DFT results

B5Ga3N6Sb2 (space group Pm) by LDA => density of states within about 0.4 eV of the Fermi level 0.123 states/eV per atom
Pd10S7Se (space group P1), uniaxially strained by -2% along [010] by r²SCAN => density of states within about 0.4 eV of the Fermi level 0.417 states/eV per atom, energy relative to the unstrained cell 2.008 meV/atom, uniaxial stress, positive in tension -1.859 GPa
W2Ti2STe7 (space group P3m1) by vdW-DF3-opt2 => density of states within about 0.4 eV of the Fermi level 0.448 states/eV per atom
Al4Cr3In4 (space group Cm) by GGA-PBEsol (remark: not the ground state) => density of states within about 0.4 eV of the Fermi level 0.576 states/eV per atom, spin polarisation near the Fermi level -16.29 %, largest spin moment on one atom 2.540 μB
Al3Zr5 (space group I4/mcm) by GAM => density of states within about 0.4 eV of the Fermi level 1.068 states/eV per atom
Ag4GaIn (space group Cmcm), biaxial ε∥ = -1.5%, (100) plane by GGA-PBEsol => density of states within about 0.4 eV of the Fermi level 0.228 states/eV per atom, energy relative to the unstrained cell 4.702 meV/atom, mean in-plane stress, positive in tension -2.930 GPa
BFe3 (space group Pnma), uniaxially strained by +1.5% along [001], zero transverse strain by r²SCAN => density of states within about 0.4 eV of the Fermi level 0.566 states/eV per atom, spin polarisation near the Fermi level -47.16 %, largest spin moment on one atom 2.588 μB
L12 FePd3 (space group Pm-3m), alternating spin-up and spin-down (001) planes by MS1 => density of states within about 0.4 eV of the Fermi level 0.840 states/eV per atom, largest spin moment on one atom 3.541 μB, energy relative to the ferromagnetic start 63.18 meV per Fe atom [experiment: FePd3 (Pm-3m): ordered moment = 3 μB (for Fe, a preliminary value, reduced to 0 K, by neutron diffraction, on an ordered as-cast sample)]
Fe6Ge6Mn (space group P6/mmm) by GGA-PBEsol => density of states within about 0.4 eV of the Fermi level 0.886 states/eV per atom, spin polarisation near the Fermi level -49.93 %, largest spin moment on one atom 3.581 μB
Cu9NTe3 (space group Pm-3m) by GGA-PBEsol => density of states within about 0.4 eV of the Fermi level 0.269 states/eV per atom, shear modulus (Hill average) 13.78 GPa, Young's modulus (Hill average) 39.56 GPa, elastic constant C11 110.5 GPa, elastic constant C12 96.99 GPa, elastic constant C44 22.10 GPa
Ag8CuSn3 (space group P3m1), under an applied pressure of 2 GPa by r²SCAN+D3(BJ) (remark: doubtful) => density of states within about 0.4 eV of the Fermi level 0.336 states/eV per atom
K2PRb (space group P4/mmm), ordered P4/mmm structure with 67% unlike-atom pairs by r²SCAN+SOC => density of states within about 0.4 eV of the Fermi level 0.385 states/eV per atom
HgPbSe6Sn4 (space group P2/m) by GGA-PBEsol => density of states within about 0.4 eV of the Fermi level 0.273 states/eV per atom
cubic perovskite BaMoO3 (space group Pm-3m) by WC => density of states within about 0.4 eV of the Fermi level 0.387 states/eV per atom
Ba5Ga5Sn (space group P-6m2), biaxial ε∥ = +2.4%, (0001) plane by LDA => density of states within about 0.4 eV of the Fermi level 0.388 states/eV per atom
GeLaMn (space group Pmmn), FM configuration by HISS => density of states within about 0.4 eV of the Fermi level 0.370 states/eV per atom, spin polarisation near the Fermi level -66.44 %, largest spin moment on one atom 4.032 μB [experiment: GeLaMn (P4/nmm): ordered moment = 2.41 μB (for Mn, 280 K, neutron powder diffraction)]